| Compound | Symmetry | Theory | Remark | Enthalpy of formation [eV atom⁻¹] | experimental value |
|---|---|---|---|---|---|
| CdMg4Rh | P4/mmm | SCAN+rVV10 | - | -0.30 | - |
| PbSi5C6 | P-4m2 | r²SCAN | - | 0.03 | - |
| Cl3Cs2Rb | P-3m1 | r²SCAN | - | -2.22 | - |
| Hf2Rh | I4/mcm | rev-vdW-DF2 | doubtful: it includes the strain energy of another functional's geometry | -0.56 | Hf2Rh (Fd-3m): formation enthalpy -201 kJ/mol (give or take 0.016) |
| 2H-vanadium(IV) selenide | - | r2SCAN+rVV10 | - | -0.85 | - |
| AcLu3O4Se2 | Cm | PBEsol | - | -3.03 | - |
| As3GaIn2 | P3m1 | LDA | - | -0.23 | - |
| Br4CoCu2 | I-42m | PBEsol | - | -0.37 | - |
| ScTa2Al4 | I4/mmm | HSE06 | - | -0.42 | - |
| CsLiNaP | R3m | PET-OMAD-S+D3(BJ) (machine-learned potential) | - | -0.41 | - |
| At3Cd | C2 | PBEsol | - | -0.50 | - |
| KZrNO5 | C2/c | r²SCAN | - | -1.55 | - |
| Sc4TiVPd6 | C2/m | PBEsol | - | -0.67 | - |
| BBiCaS4 | C2/m | r²SCAN | - | -1.01 | - |
| Au3RhTi4 | I4/mmm | SevenNet-0 (machine-learned potential) | - | -0.47 | - |
| Y2Ir2Zn | Immm | PBEsol | - | -0.74 | - |
| AlNiTa | P-6m2 | RPA@r2SCAN | - | -0.29 | - |
| In2BiPO8 | Immm | MACE-MPA-0+D3(BJ) (machine-learned potential) | - | -1.57 | - |
| Al5CuMo2 | P4/mmm | HSE06 | doubtful: it includes the strain energy of another functional's geometry | -0.33 | - |
| ordered In2.5Ga0.5NPAs | P1 | PET-MAD-S 1.6 (machine-learned potential) | - | -0.19 | - |
| Cd3S3SeSn | R3m | HSE06 | - | -0.56 | - |
| scandium orthoniobate | C2/m | r2SCAN+D3(BJ)-ATM | - | -3.35 | - |
| AgCuTi2 | P4mm | RPA@r2SCAN | - | -0.08 | - |
| ordered ZrS0.5Se1.5 | P-1 | rev-vdW-DF2 | doubtful: it includes the strain energy of another functional's geometry | -1.44 | - |